Computed values

In₂Sc₅YN₈ in R3m, uniaxial [112̄0] strain of +4.5% by r²SCAN+D3(BJ) => calculated energy gap 1.0 eV
GST-225 in Cm by DFT-PBEsol => volume per atom 30 Å³/atom
hübnerite (manganese(II) tungstate), under biaxial strain of +3% in the (100) plane by r²SCAN+rVV10 => direction-averaged hole mass mh (harmonic mean) 1.056 m_0, largest single-site spin moment (m_max) 4.464 μB [observed: MnWO4 (P2/c): ordered moment = 4.6 μB (for Mn, at a low temperature, by neutron powder diffraction, on a polycrystal)]
TiAsCl in P3m1, under biaxial strain of -0.5% in the (0001) plane by PBE+D3(BJ) => unit-cell parameter a 3.439 angstrom, c-axis length 5.928 angstrom, crystallographic density Dx 4.327 g/cm^3, average nearest-neighbor distance ⟨dNN⟩ 2.497 angstrom, minimum first-shell distance around As 2.473 angstrom, first-shell As bond distance (max.) 2.473 angstrom
Al2AsN in P4/mmm, -1.5% uniaxial strain along [100] by DFT (LDA) (remark: without LO-TO splitting) => highest optical phonon frequency at Γ 492 cm⁻¹
La2YAlO6 in R-3 by DFT-PBE => volume per atom 13 Å³/atom
B₂AsSb in P3m1, under biaxial strain of -0.8% in the (0001) plane by PW91 => calculated energy gap 0.7 eV
Ru₂CaSrO₆ in Imm2, uniaxial [100] strain of +0.75% by DFT-PBEsol => density of electronic states g(E) within roughly 0.2 eV on either side of the Fermi level 0.540 states/eV per atom, spin polarisation near the Fermi level -22.53 %, largest single-site spin moment (m_max) 0.955 μB, elastic strain energy 0.361 meV atom⁻¹, uniaxial stress σ (positive in tension) 1.403 GPa
CoCu2 in P-3m1 by revPBE => density of electronic states g(E) within roughly 0.2 eV on either side of the Fermi level 0.736 states/eV per atom, mean magnitude of the group velocity on the Fermi surface 4.044 10⁵ m/s, spin polarisation near the Fermi level -56.29 %, largest single-site spin moment (m_max) 1.540 μB
silver zinc tin sulfide in I4̄2m by SevenNet-l3i5+D3(BJ) (machine-learned potential) (remark: without LO-TO splitting) => highest optical phonon frequency at Γ 324 cm⁻¹
ScNaCs₂F₆ in Fm3̄m by CHGNet 0.3.0 (machine-learned potential) => bulk modulus 28 GPa
Hf8O13 in R-3, +1.6% biaxial strain in the (10-10) plane by DFT (LDA) => calculated energy gap 0.9 eV
NbZr₄HfN₆ in Cm by BLYP => volume per atom 12 Å³/atom
NiPtCoFe in Pmmm, uniaxial [010] strain of +1.5% by MACE-MPA-0 (machine-learned potential) => volume per atom 13 Å³/atom
InCuB₂C₂ in P3̄m1 by DFT-PBEsol => crystallographic density Dx 6.126 g/cm^3, average nearest-neighbor distance ⟨dNN⟩ 1.939 angstrom, unit-cell parameter a 2.788 angstrom, c-axis length 9.018 angstrom, avg. NN distance at the Cu site (12 neighbors) 2.405 angstrom
SnZn₂S₂Se in Imm2 by DFT-PBEsol => density of electronic states g(E) within roughly 0.2 eV on either side of the Fermi level 0.208 states/eV per atom
Ge₃Si₁₁ in Imm2, uniaxial [100] strain of +3% by DFT-PBEsol => first-shell Si bond distance (max.) 2.417 angstrom, average strain perpendicular to the loading direction -0.648 %
alpha-gallium(III) nitride by Stillinger-Weber (force field) (remark: without LO-TO splitting) => highest optical phonon frequency at Γ 867 cm⁻¹ [observed: highest zone-centre phonon = 692 cm⁻¹ (300 K, inelastic x-ray scattering)]
Hf₂ZnMgO₆ in R3, (112̄0) plane strained biaxially by +1%, remaining dimensions unchanged by DFT (r2SCAN) => average nearest-neighbor distance ⟨dNN⟩ 2.027 angstrom, minimum first-shell distance around O 2.014 angstrom, first-shell O bond distance (max.) 2.428 angstrom
MgBrI in P3m1, uniaxial [112̄0] strain of -1.6% by PET-MAD-S 1.6+D3(BJ) (machine-learned potential) => volume per atom 30 Å³/atom
In₃Ru in P4₂/mnm, uniaxial [110] strain of -1.5% by HSE06@PBE => calculated energy gap 0.6 eV
MoSnS4 in Cmmm, at 1 GPa by DFT (r2SCAN) => unit-cell parameter a 8.006 angstrom, unit-cell edge length b 8.098 angstrom, c-axis length 3.873 angstrom, crystallographic density Dx 4.535 g/cm^3, average nearest-neighbor distance ⟨dNN⟩ 2.417 angstrom, minimum first-shell distance around S 2.370 angstrom
Mn₃TiO₆ in R3 by DFT-PBE => volume per atom 11 Å³/atom
rubidium auride in Pm3̄m by LAK => volume per atom 37 Å³/atom [observed: volume = 34.41 Å³/atom (293 K, diffraction)]
AlIn₂Lu in P4/mmm by PET-MAD-S 1.6 (machine-learned potential) => volume per atom 22 Å³/atom
Ga₄Te₃Se in P3̄m1, 17% unlike-species pairs, P3̄m1 ordering by r²SCAN+D3(BJ) => volume per atom 29 Å³/atom
ZnMg₂O₃ in P3̄m1 by HSE06@PBE => calculated energy gap 4.7 eV
ZnMg₃O₄ in R3̄m by rigid-ion Morse (force field) => bulk modulus 173 GPa
SnTi₂Pb₃O₉ in Pm, under biaxial strain of +1.5% in the (001) plane by DFT (r2SCAN) => unit-cell parameter a 5.827 angstrom, unit-cell edge length b 4.033 angstrom, c-axis length 8.849 angstrom, crystallographic density Dx 8.137 g/cm^3, average nearest-neighbor distance ⟨dNN⟩ 2.033 angstrom, minimum first-shell distance around Ti 1.780 angstrom
platinum(IV) sulfide in P3̄m1, uniaxial [11̄00] strain of +1.6% by PBE+D3(BJ) => elastic strain energy 2.371 meV atom⁻¹, uniaxial stress σ (positive in tension) 2.813 GPa
Al₅CoTaTi in P4/mmm by WC+SOC => density of electronic states g(E) within roughly 0.2 eV on either side of the Fermi level 0.618 states/eV per atom
SiGe in P6₃/mmc by DFT (LDA) => bulk modulus 84 GPa